Lattice constant a: theory against experiment

cubic perovskite CaSnO3 (Pm-3m): calculated: LDA 3.983 Å; r2SCAN 4.016 Å; HSE06 4.013 Å | lab: 3.8 Å (diffraction)
MgMoN2 (P63/mmc): calculated: HSE06 2.893 Å; PBEsol 2.899 Å; r2SCAN 2.911 Å | lab: 2.924 Å (powder XRD); 2.911 Å (powder XRD); 2.911 Å (298 K, diffraction)
Ti2Cu3 (P4/nmm): calculated: PBEsol 3.107 Å; r2SCAN 3.118 Å | lab: 3.13 Å (Ti2Cu3 type)
SrCrSi4O10 (P4/ncc): calculated: PBEsol 7.441 Å | lab: 7.456 Å (diffraction)